Calculated properties

According to DFT-PBE, rhombohedral Ge2MoZr [R-3m] has a computed band gap of 0.00 eV. In the lab, unstrained Li2O (Fm-3m) shows a band gap of 8.0 eV (single crystal). According to DFT-HSE06, α-Li2O ([001], [110] shear strain component = +2.25%) has a computed band gap of 6.62 eV. According to DFT (LDA), SrMg2N2 [P-3m1] (-0.8% uniaxial strain along [11-20]) has a computed band gap of 1.86 eV. Measurements on unstrained ZnTe (F-43m) find a band gap of 2.26 eV. At the PBE+D3 level, ZnTe [F-43m] (+2% uniaxial strain along [111]) shows a computed band gap of 1.13 eV. In experiments on unstrained Li3Sb (β, Fm-3m), the band gap is 1.25 eV. At the GLLB-SC level, β-Li3Sb (uniaxial [110] strain of +1.6%) shows a computed band gap of 1.51 eV. At the DFT-PBEsol level, tetragonal Mg2SSe [P4/mmm] shows a computed band gap of 2.12 eV. According to DFT (LDA), MgCaO2 [R-3m] has a computed band gap of 4.29 eV. According to DFT-r2SCAN, HgF2 [Fm-3m] has a computed band gap of 1.68 eV. In experiments on BN (F-43m), the band gap is 6.1 eV (zinc blende, indirect). At the GW (G0W0@PBEsol) level, cubic BN shows a computed band gap of 6.05 eV. At the HSE06@PBE level, MgCdSe2 [P3m1] shows a computed band gap of 2.14 eV. As measured, unstrained ClLi (Fm-3m) has an optical gap of 8.6 eV (lowest absorption peak). At the TPSS level, rock salt ClLi (-1.5% equibiaxial strain in (110)) shows a computed band gap of 6.70 eV. In the lab, K3Sb (Fm-3m) shows a band gap of 1.4 eV (cubic, p-type photocathode). According to HSE06@PBE, cubic K3Sb has a computed band gap of 1.54 eV. Experiment gives HfN (Fm-3m) at ambient pressure a band gap of 0 eV (a metal, no gap). According to DFT-PBE, rock salt HfN [Fm-3m] (at a pressure of 10 GPa) has a computed band gap of 0.00 eV. At the GW (G0W0@PBEsol) level, tetragonal KLiTe [P4/nmm] shows a computed band gap of 3.82 eV. At the GW (G0W0@PBEsol) level, trigonal AlInN3Sc [P3m1] shows a computed band gap of 2.88 eV. According to DFT-HSE06, tetragonal Al2As2InN [I-4m2] has a computed band gap of 0.42 eV. At the optB88-vdW level, B11 ZrAg [P4/nmm] (at 9 GPa) shows a computed band gap of 0.00 eV. At the rev-vdW-DF2 level, tetragonal CuGa2LiTe4 [I-4] shows a computed band gap of 0.80 eV. Measurements on unstrained NNaO2 (Imm2) find an optical gap of 3.14 eV (single crystal, 298 K, approximate, optical absorption edge). According to GLLB-SC, ferroelectric NNaO2 ([010], [100] shear strain component = +2.25%) has a computed band gap of 4.42 eV. Measurements on unstrained AsCNb2 (P63/mmc) find a band gap of 0 eV (a metal, no gap). At the DFT-PBE level, hexagonal AsCNb2 [P6_3/mmc] (using the Nb2CSn cell parameters) shows a computed band gap of 0.00 eV. According to MS2, cubic NbSe [Pm-3m] has a computed band gap of 0.00 eV. As measured, unstrained AuLu (CsCl type, Pm-3m) has a band gap of 0 eV (a metal, no gap). According to PBE+D3(BJ), B2 AuLu (+1.5% equibiaxial strain in (001)) has a computed band gap of 0.00 eV. When unstrained CdTe (F-43m) is measured, the band gap is 1.5 eV (bulk). At the PBE0@PBE level, CdTe (uniaxial [001] strain of +3%) shows a computed band gap of 2.08 eV. Measurements on unstrained OZn (P63mc) find a band gap of 3.4 eV (0 K). At the GW (G0W0@PBE) level, OZn (uniaxial [0001] strain of -2%) shows a computed band gap of 1.90 eV. In experiments on BrCu (F-43m), the band gap is 2.91 eV (γ, 298 K, direct). At the DFT-PBEsol level, zinc blende BrCu shows a computed band gap of 0.44 eV. As measured, BaF2 (Fm-3m) has a band gap of 10.5 eV. At the HSE06@PBE level, cubic BaF2 [Fm-3m] shows a computed band gap of 8.96 eV. According to WC, BeHgS2 [P-4m2] has a computed band gap of 1.08 eV. At the DFT-PBEsol level, rhombohedral LiN3 [R-3m] shows a computed band gap of 3.59 eV. Measurements on Zn (P63/mmc) at ambient pressure find a band gap of 0 eV (a metal, no gap). At the DFT-r2SCAN level, hcp Zn (at a pressure of 4 GPa) shows a computed band gap of 0.00 eV. Experimentally, F2Mg (P42/mnm) has an optical gap of 11.8 eV (single crystal). According to GW (G0W0@PBE), rutile F2Mg has a computed band gap of 11.41 eV. When Zr (P63/mmc) is measured, the band gap is 0 eV (a metal, no gap). At the DFT-PBEsol level, cubic Zr [Fm-3m] shows a computed band gap of 0.00 eV. When unstrained Cu3Sn (phase not stated) is measured, the band gap is 0 eV (a metal, no gap). According to DFT-r2SCAN, hexagonal Cu3Sn [P6_3/mmc] (using the Ni3Sn cell parameters) has a computed band gap of 0.00 eV.